[vdW-DF] C3N6Y2 [C2/m] (remark: doubtful: it includes the strain energy of another functional's geometry): formation energy = -1.0 eV/atom
[r²SCAN+D3(BJ)] alpha-vanadium pentoxide [Pmmn] (remark: doubtful: it relaxed to a cell whose proportions differ from the given one's by over 8%): formation energy = -2.5 eV/atom [experiment: formation enthalpy = -1551 kJ/mol (powder, 298 K, standard enthalpy quoted from the CRC Handbook)]
[GAM] GeSb3Zn4 [Pm-3m]: formation energy = 0.4 eV/atom
[MACE-MPA-0 (machine-learned potential)] Al2Cu [I41/amd]: formation energy = -0.1 eV/atom [experiment: Al2Cu (I4/mcm): formation enthalpy = -9.75 kcal/mol (298 K)]
[MACE-MPA-0 (machine-learned potential)] Co4HfIn4Ni4Zr3 [P-43m]: formation energy = -0.3 eV/atom
[RPA@r²SCAN] NiRuW2 [P4/mmm]: formation energy = 0.0 eV/atom
[LAK] N2TiZr [P3m1] (remark: doubtful: it includes the strain energy of another functional's geometry): formation energy = -1.8 eV/atom
[r2SCAN meta-GGA] AgGaOS [P1], P1 configuration, 55% heteroatomic pairs (remark: doubtful: a label or description may not fit the structure that was computed): formation energy = -1.0 eV/atom
[r²SCAN+SOC] CdCu2SnTe4 [Aem2]: formation energy = -0.2 eV/atom
[r2SCAN meta-GGA] AgBaPTe4 [I-4]: formation energy = -0.5 eV/atom
[GGA-PBEsol] Al2InO6Sc [P-3m1]: formation energy = -2.9 eV/atom
[r²SCAN-L] Ga2GeIr4SiSr4 [I4mm] (remark: doubtful: it includes the strain energy of another functional's geometry): formation energy = -0.6 eV/atom
[r2SCAN meta-GGA] C3NbV2W [R3m]: formation energy = -0.4 eV/atom
[BEEF-vdW] AgIn2Sb [P4/mmm]: formation energy = 0.1 eV/atom
[OFR2] In3PSb2 [P4/mmm] (remark: doubtful: it includes the strain energy of another functional's geometry): formation energy = 0.2 eV/atom
[r²SCAN+SOC] ZnPo [F-43m]: formation energy = -0.2 eV/atom